lanthanum orthotantalate (I4₁/a) by r2SCANh+SOC -> calculated Eg 6.14 eV
Mg2AsP7 (P1), -2% biaxial strain in the (001) plane by GGA-PBEsol -> lowest q = 0 optical phonon frequency ν_opt (minus sign if imaginary) 113.3 cm⁻¹
CuSn₂ (R-3m), at the lattice parameters of AuSn₂ by GGA-PBEsol -> bulk resistivity × MFP, c direction 11.10 10⁻¹⁶ Ω m²
burnt lime (P6₃/mmc) by GGA-PBEsol -> second-order elastic constant C33 308.3 GPa, second-order elastic constant C44 45.36 GPa, Poisson's ratio (Voigt–Reuss–Hill average) 0.256, longitudinal sound speed in the polycrystalline material 7.568 km s⁻¹, polycrystalline shear wave velocity 4.333 km s⁻¹, Debye temperature ΘD from the average sound velocity 600.8 K; vs experimental value: CaO (Fm-3m): longitudinal speed of sound = 8.12 km/s (298 K), Debye temperature = 671 K (300 K, from elastic constants); CaO (rock salt, Fm-3m): Poisson's ratio = 0.218 (single crystal, 298 K, Hill average from single-crystal constants, ultrasonic pulse), transverse speed of sound = 4.932 km/s (298 K, Hill average of single-crystal constants, ultrasonic pulse)
BeCdGe₂As₄ (I-4) by mBJ -> hole eff. mass (directional harmonic avg.) 0.192 mₑ
gallium(I) chloride (C2/m), [100]–[010] shear strain: +1.2% by MACE-MPA-0+D3(BJ) (machine-learned potential) (remark: doubtful: it relaxed to a cell whose proportions differ from the given one's by over 8%) -> E_strained − E_unstrained 0.216 meV atom⁻¹, shear stress 0.199 GPa
diindium selenide (Cmcm) by GGA-PBEsol -> average DOS within approximately ±0.2 eV of the Fermi level 0.264 states/eV per atom
ZrMoS4 (Pm) by DFT-LDA -> calculated Eg 0.00 eV
RhAgCu₂ (Pmm2) by r2SCAN+SOC -> average volume per atom 13.7 Å³ per atom
PdCu6Ge (P-6m2) by GGA-PBEsol -> average DOS within approximately ±0.2 eV of the Fermi level 0.279 states/eV per atom, modulus of rigidity (Hill average) 50.57 GPa, Hill Young's modulus EH 137.6 GPa, second-order elastic constant C11 234.0 GPa, second-order elastic constant C12 139.6 GPa, second-order elastic constant C13 115.0 GPa
InAl (Cmcm) by r²SCAN -> lattice parameter a 3.049 Å, lattice constant b 18.19 Å, c-axis lattice parameter 3.060 Å, theoretical density 5.551 g/cm3, average nearest-neighbor distance 2.927 Å
In₂PSb (R3m) by N12 -> average volume per atom 29.6 Å³ per atom
ScZnRhO4 (Imma) by r²SCAN (remark: without LO-TO splitting) -> highest phonon wavenumber at q = 0 (without LO–TO splitting) 648 cm⁻¹
AcAgOSe (P4/nmm) by GGA-PBEsol (remark: doubtful) -> static dielectric constant κ 19.8
BaAlGaSe₄ (Ama2) by r2SCAN+D4 -> hole eff. mass (directional harmonic avg.) 0.732 mₑ
RbMgAgTe₂ (I-4m2), +0.5% uniaxial strain parallel to [001] by HSE -> calculated Eg 2.32 eV
LaPd₄Zn (Cmmm), -3% (100) biaxial strain by PET-OMat-S (machine-learned potential) -> average volume per atom 18.0 Å³ per atom
La2W4SiGe3C2 (I4mm), +1.6% uniaxial strain along [110], other dimensions held by r²SCAN -> average nearest-neighbor distance 2.365 Å, minimum distance from Si to its nearest neighbors 2.514 Å, first-shell Si bond distance (max.) 2.596 Å
In₂Ga₃BSb₆ (Pmm2) by PET-MAD-S 1.6 (machine-learned potential) -> lowest q = 0 optical phonon frequency ν_opt (minus sign if imaginary) 32.22 cm⁻¹
RbMg₃ZnPAs₂ (Pmm2) by GGA-PBEsol -> average volume per atom 23.8 Å³ per atom
Rh2O3(II)-type diindium trioxide, +1.5% uniaxial strain parallel to [010] by GGA-PBEsol -> calculated Eg^dir 0.851 eV; vs experimental value: In2O3 (Ia-3): optical gap = 3.75 eV (direct, undoped)
Mg2ScWS6 (R3) by PET-OMAD-S (machine-learned potential) -> bulk modulus B0 82 GPa
Rb₂K₂SeS (Pmn2₁), +1% (010) biaxial strain by HSE -> calculated Eg 3.04 eV
In₄AlSb₃P₂ (Cm) by r2SCAN+D4 -> average volume per atom 29.6 Å³ per atom
CaMgSeS (Amm2), -3.6% uniaxial strain parallel to [010] by rSCAN -> E_strained − E_unstrained 7.041 meV atom⁻¹, uniaxial stress (tension positive) -2.624 GPa
Ta₂Pt₃ (I4/mmm) by r2SCAN+SOC -> average DOS within approximately ±0.2 eV of the Fermi level 0.523 states/eV per atom
lutetium nickel borocarbide (I4/mmm), uniaxially strained by +1.5% along [001], zero transverse strain by GGA-PBEsol -> electron-phonon resistivity at 300 K 40.6 μΩ-cm; vs experimental value: unstrained LuNi2B2C (I4/mmm): resistivity = 36 μΩ cm (single crystal, 300 K, dc transport)
In₅P₃As₂ (R3m) by GGA-PBEsol (remark: doubtful) -> c-axis lattice thermal conductivity at 300 K 24.07 W/(m·K)
Sr₂Ni₂InSn₅ (Amm2) by r2SCAN+rVV10 -> calculated Eg 0.00 eV
Na₂PtI₂Br₄ (P-1) by HSE06+D3(BJ) -> calculated Eg 1.94 eV
Zn₂GaAl (C2/m), under 8 GPa pressure by r²SCAN (remark: without LO-TO splitting) -> highest phonon wavenumber at q = 0 (without LO–TO splitting) 306 cm⁻¹
Ga₃In₂S₂ (R-3m) by HSE -> calculated Eg 0.00 eV